Simulation summary

ScAlN2 (C2/m) (+1.6% biaxial strain in the (010) plane) was studied in PBE, where its effective mass of electrons equals 0.36 m_e.

A 2D sheet of GeBi2S2Te2 (uniaxial strain εyy = +3.2%, y in-plane and ⊥ shortest lattice vector) was studied in PBEsol, where its avg. NN distance rNN equals 2.816 Å, its out-of-plane distance between the outermost atoms equals 10.58 Å, its shortest S–neighbor distance in the first coordination shell equals 2.512 Å, its longest S bond length in the first coordination shell equals 2.765 Å and its in-plane transverse strain equals -1.126 %.

Within PBE, PdAu (R-3m) is found to have a V/N of 17 Å3/atom.

intermetallic AuNi2Sn (P-6m2) was studied in SevenNet-l3i5 (machine-learned potential), where its elastic modulus C44 equals 48.53 GPa and its Voigt-Reuss-Hill Poisson ratio ν_VRH equals 0.424.

Within r2SCAN+D3(BJ), CuBr (copper monobromide) (Fm-3m) is found to have a reciprocal of the direction-averaged inverse hole effective mass of 0.667 m_e. When CuBr (F-43m) is measured, the hole mass is 1.4 m_e (from emission band temperature shift, exciton-electron collision emission).

Within non-SCC DFTB (tight binding), SiO2 (C2) is found to have a V/N of 16 Å3/atom. Measurements on SiO2 (P3121) find a volume of 12.56 Å³/atom (diffraction).

2H-tungsten(IV) sulfide was studied in r2SCAN+rVV10, where its reciprocal of the direction-averaged inverse hole effective mass equals 0.661 m_e. When WS2 (single layer, P63/mmc) is measured, the hole mass is 0.4 m_e (monolayer, film, 110 K, ARPES).

double perovskite barium magnesium tungstate (uniaxial [001] strain of -4.5%) was studied in PBEsol, where its calculated lowest direct band-gap energy E_dir equals 2.936 eV.